First-principles data

Ni4Si3Ge (space group No. 6), -2.25% biaxial strain in the (001) plane by DFT-PBE → density of states within about 0.2 eV of the Fermi level 0.323 states/eV per atom, energy relative to the unstrained cell 10.24 meV/atom, mean in-plane stress, positive in tension -5.942 GPa
Ti2SiGe (space group No. 47), +3.38% shear strain between [001] and [010] by DFT-PBE → density of states within about 0.2 eV of the Fermi level 0.597 states/eV per atom, energy relative to the unstrained cell -1.256 meV/atom, shear stress -0.619 GPa
NiPdSi (space group No. 189), +2% biaxial strain in the (11-20) plane, other dimensions held by rVV10 → density of states within about 0.2 eV of the Fermi level 0.262 states/eV per atom
CrLaGe3 (space group No. 194), -3% biaxial strain in the (0001) plane by DFT (LDA) → density of states within about 0.2 eV of the Fermi level 0.393 states/eV per atom, spin polarisation near the Fermi level -60.73 %, largest spin moment on one atom 1.185 μB [expt.: unstrained CrLaGe3 (hexagonal BaNiO3-type, P63/mmc): ordered moment = 1.22 μB (for Cr, neutron diffraction)]
B2 AlNi (space group No. 221) by DFT (r2SCAN) → density of states within about 0.2 eV of the Fermi level 0.400 states/eV per atom, mean Fermi velocity 7.553 10⁵ m/s
PbSiCSn (space group No. 160), at 4.5 GPa by LAK → density of states within about 0.2 eV of the Fermi level 0.276 states/eV per atom
hcp Tc (space group No. 194) by DFT-PBEsol → density of states within about 0.2 eV of the Fermi level 0.967 states/eV per atom, mean Fermi velocity 5.172 10⁵ m/s, melting point 2515 K [expt.: melting point = 2445 K (hcp)]
PdPtSn2 (space group Pmn21), +1.5% shear strain between [010] and [100] by revPBE → density of states within about 0.2 eV of the Fermi level 0.280 states/eV per atom, energy relative to the unstrained cell 0.993 meV/atom, shear stress 1.025 GPa